{"compound": "InN4Sc3", "space_group": "#166", "method": "r2SCAN+D3(BJ)", "calculated electronic band gap [eV]": 1.0}
{"compound": "B6Y", "space_group": "#221", "system": "(111) in-plane biaxial strain of +1.5%", "method": "CHGNet 0.3.0 (machine-learned potential)", "E(ε) − E(0) [meV atom⁻¹]": -0.496, "average in-plane stress (σ_xx + σ_yy)/2 (tensile > 0) [GPa]": 0.491}
{"compound": "Co8SiGe3", "space_group": "P-6m2", "system": "at 2.5 GPa", "method": "DFT (PBEsol)", "electronic DOS in a window of about ±0.4 eV centered on the Fermi energy [states/eV per atom]": 1.220}
{"compound": "MgO4Zn3", "space_group": "#115", "method": "DFT (PBEsol)", "volume per atom [Å3/atom]": 12}
{"compound": "Cr2NiO10S2", "space_group": "#2", "method": "DFT (r2SCAN)", "net magnetic moment μ [μB per atom]": 0.3}
{"compound": "Mg2O3Zn", "space_group": "#164", "system": "(0001) in-plane biaxial strain of -2.4%", "method": "DFT (PBEsol)", "volume per atom [Å3/atom]": 9}
{"compound": "Co3Ir", "space_group": "#187", "method": "DFT (PBE)", "formation energy from the elements [eV per atom]": 0.1}
{"compound": "Ga2NP", "space_group": "P-6m2", "method": "DFT (PBEsol)", "remark": "doubtful", "electronic DOS in a window of about ±0.2 eV centered on the Fermi energy [states/eV per atom]": 0.083}
{"compound": "F7Fe2Sr", "space_group": "#5", "method": "DFT (r2SCAN)", "net magnetic moment μ [μB per atom]": 0.0}
{"compound": "NiAs-type PtBi", "space_group": "P63/mmc", "system": "at 4.5 GPa", "method": "DFT (PBEsol)", "unit-cell parameter a [Å]": 4.309, "length of lattice vector c [Å]": 5.442, "density [g/cc]": 15.34, "mean nearest-neighbour distance [Å]": 2.778, "shortest Bi–neighbor distance in the first coordination shell [Å]": 2.836, "maximum distance from Bi to its first-shell neighbors [Å]": 2.836, "experiment": "PtBi (NiAs type, P63/mmc) at ambient pressure: a = 4.315, c = 5.49 Å (powder, 298 K, X-ray diffraction)"}
{"compound": "BaHfO6SrTi", "space_group": "#216", "method": "DFT (PBEsol)", "unit-cell parameter a [Å]": 8.052, "density [g/cc]": 6.963, "mean nearest-neighbour distance [Å]": 2.151, "shortest Sr–neighbor distance in the first coordination shell [Å]": 2.847, "maximum distance from Sr to its first-shell neighbors [Å]": 2.847}
{"compound": "SrBaTi2O6", "space_group": "P4/mmm", "method": "hybrid DFT (HSE06)", "calculated E_g^dir [eV]": 3.318, "experiment": "SrBaTi2O6 (alloy, Pm-3m): smallest direct gap 3.96 eV (film, optical transmittance)"}
{"compound": "Al2As3Ga3N2", "space_group": "#160", "system": "uniaxially strained by -0.75% along [0001]", "method": "DFT (PBE)", "unit-cell parameter a [Å]": 3.716, "length of lattice vector c [Å]": 45.88, "density [g/cc]": 4.686, "mean nearest-neighbour distance [Å]": 2.190, "shortest Al–neighbor distance in the first coordination shell [Å]": 2.192, "maximum distance from Al to its first-shell neighbors [Å]": 2.441}
{"compound": "AsGa5N4", "space_group": "#160", "method": "PET-OMat-S (machine-learned potential)", "volume per atom [Å3/atom]": 14}
{"compound": "La2O6ScY", "space_group": "#164", "method": "MACE-MPA-0 (machine-learned potential)", "shear modulus (VRH average) [GPa]": 21.34, "modulus of elasticity (Hill average) [GPa]": 60.06, "elastic tensor component C11 [GPa]": 168.0, "elastic tensor component C12 [GPa]": 151.4, "elastic tensor component C13 [GPa]": 64.73, "elastic tensor component C33 [GPa]": 126.7}
{"compound": "Ag3Bi2PS6", "space_group": "#164", "method": "MACE-MPA-0 (machine-learned potential)", "volume per atom [Å3/atom]": 21}
{"compound": "CdMg2O6Zn3", "space_group": "#156", "system": "(0001) in-plane biaxial strain of +3%", "method": "DFT (PBE)", "hole effective mass (harmonic mean over directions) [m0]": 0.761, "E(ε) − E(0) [meV atom⁻¹]": 11.49, "average in-plane stress (σ_xx + σ_yy)/2 (tensile > 0) [GPa]": 4.564}
{"compound": "EuCdSTe", "space_group": "R3m", "method": "DFT (PBE)", "remark": "without LO-TO splitting", "highest optical phonon frequency at Γ [cm-1]": 170}
{"compound": "InScAl2N4", "space_group": "P-42m", "method": "PET-OMat-S (machine-learned potential)", "lowest zone-centre optic mode frequency (negative when imaginary) [cm-1]": 174.7}
{"compound": "CaCdCl4", "system": "2D form, uniaxial strain of -1.5% in the sheet plane, transverse to the shortest primitive vector", "method": "PET-OMat-S (machine-learned potential)", "remark": "without LO-TO splitting", "highest optical phonon frequency at Γ [cm-1]": 262}
{"compound": "2H-MoTe2", "method": "GW (G0W0 from LDA)", "calculated electronic band gap [eV]": 1.1, "experiment": "band gap 1.0 eV (2H, indirect, bulk)"}
{"compound": "GeS2Sn4Te3", "space_group": "#107", "system": "at 0.5 gigapascals", "method": "DFT (r2SCAN)", "volume per atom [Å3/atom]": 29}
{"compound": "hcp Pt", "space_group": "P63/mmc", "system": "+1.5% biaxial strain in the (0001) plane", "method": "EAM (force field)", "E(ε) − E(0) [meV atom⁻¹]": 5.030, "average in-plane stress (σ_xx + σ_yy)/2 (tensile > 0) [GPa]": 3.717}
{"compound": "Ge4NiRu", "space_group": "#166", "system": "uniaxially strained by +1% along [11-20]", "method": "DFT (PBE)", "electronic DOS in a window of about ±0.2 eV centered on the Fermi energy [states/eV per atom]": 0.478, "E(ε) − E(0) [meV atom⁻¹]": 0.295, "σ_uniaxial (tensile > 0) [GPa]": 0.516}